Computed values

- Ga₂AlP₃(100) (space group I-4m2), 3.9 Å slab: PBE+D3(BJ) (remark: doubtful: it includes the strain energy of another functional's geometry) surface energy γ 0.88 J/m^2
- TaFe (space group Pm-3m): PBEsol density of electronic states g(E) within roughly 0.4 eV on either side of the Fermi level 0.826 states/eV per atom, spin polarization near E_F 56.40 %, polycrystalline shear modulus in the Voigt-Reuss-Hill approximation 73.69 GPa, VRH Young's modulus 200.7 GPa, largest single-site spin moment (m_max) 1.060 Bohr magnetons, ΔE_mix vs. Im-3m Ta and Im-3m Fe -188.0 meV per atom [observed: Ta0.5Fe0.5 (alloy, R-3m): Young's modulus 271 GPa (nanoindentation)]
- cubic cadmium(II) telluride(110), 6.9 Å slab: PBE+D3 (remark: doubtful: it includes the strain energy of another functional's geometry) surface energy γ 0.38 J/m^2
- InAuPdSn (space group P3m1): r2SCAN density of electronic states g(E) within roughly 0.2 eV on either side of the Fermi level 0.481 states/eV per atom, average electron speed at the Fermi level 8.303 10⁵ m/s
- Hf5ZrN6 (space group C2/m): PET-OMAD-S (machine-learned potential) formation energy from the elements -1.95 eV per atom
- PbI₂ (lead diiodide) (space group P4₂/mnm), (001) slab, 9.5 Å slab: PBEsol surface energy γ 0.16 J/m^2
- TiOCl (titanium(III) oxide chloride) (space group Pmmn), 2D sheet, 2L: LDA density of electronic states g(E) within roughly 0.2 eV on either side of the Fermi level 0.509 states/eV per atom
- WMoTe4, Cl substituting for Te (site 2 of 4) in a sheet, 1 in 24: PBE electron work function 4.40 eV
- rock salt indium(III) nitride (space group Fm-3m), Zr replacing In (Zr_In), substituted fraction x = 1/16: PBE substitution energy -3.74 eV
- CaFeP₂O₇ (space group P-1): r2SCAN (remark: doubtful) calculated largest E_g near the Fermi energy 1.068 eV
- Nb₃As₃I₂Br (space group Cm): PBE mass per unit volume 6.039 g/cm3, avg. NN distance r_NN 2.607 Å, cell length a 19.70 Å, b-axis length 3.506 Å, c lattice constant 6.673 Å, interaxial angle β in the conventional cell 92.42 °
- alpha-silver gallate(11-20), 9.0 Å slab: PBEsol CBM depth below vacuum 4.56 eV
- ordered In₀.₅Ga₀.₅P₀.₅As₀.₅ (space group P3m1), Zn replacing In (Zn_In), substituted fraction x = 1/9: PBEsol+D3(BJ) calculated largest E_g near the Fermi energy 0.416 eV, calculated energy gap between occupied and unoccupied states 0.000 eV
- zircon-type hafnium orthosilicate(110), 7.0 Å slab: HSE06@PBE ionisation energy 9.13 eV
- ScInN2 (space group P3m1), (11-20) surface, 5.3 Å film: LDA CBM depth below vacuum 3.61 eV
- ordered CrSiTe₂.₅S₀.₅, 2D sheet: rSCAN (remark: doubtful: it includes the strain energy of another functional's geometry) mixing enthalpy ΔH_mix with respect to CrSiTe₃ and CrSiS₃ in the same 2D structure 17.52 meV per atom
- ordered Sn₀.₅Ge₀.₅PbSe₂ (space group P4/mmm): LDA formation energy from the elements -0.38 eV per atom
- ordered Rb₀.₅K₀.₅Cl(110) (space group P4/mmm), 12.5 Å slab: LDA CBM depth below vacuum 1.44 eV
- ordered Hg₀.₂Zn₀.₈Se₀.₆Te₀.₄(11-20) (space group R3m), 8.3 Å slab: HSE06 CBM depth below vacuum 3.54 eV
- MgPb(100) (space group Pmma), 10.7 Å slab: r2SCAN (remark: doubtful) density of electronic states g(E) within roughly 0.2 eV on either side of the Fermi level 0.417 states/eV per atom
- calcite calcium carbonate (space group R-3c), F replacing O (F_O), substituted fraction x = 1/24: r2SCAN+rVV10 net magnetic moment of the simulation cell (spin only) 1 Bohr magnetons, largest single-site spin moment (m_max) 0.272 Bohr magnetons
- anatase titania(100) (space group I4₁/amd), 7.6 Å slab: HSE06 ionisation energy 8.24 eV [observed: TiO2 (anatase, I41/amd): ionisation energy 7.3 eV (valence band maximum relative to vacuum)]
- ordered IrPdGe₀.₅Si₀.₅(11-20) (space group P3m1), 8.2 Å slab: PBE electron work function 4.82 eV
- InGaAlN₃(11-20) (space group P3m1), 8.1 Å slab: vdW-DF2 CBM depth below vacuum 4.54 eV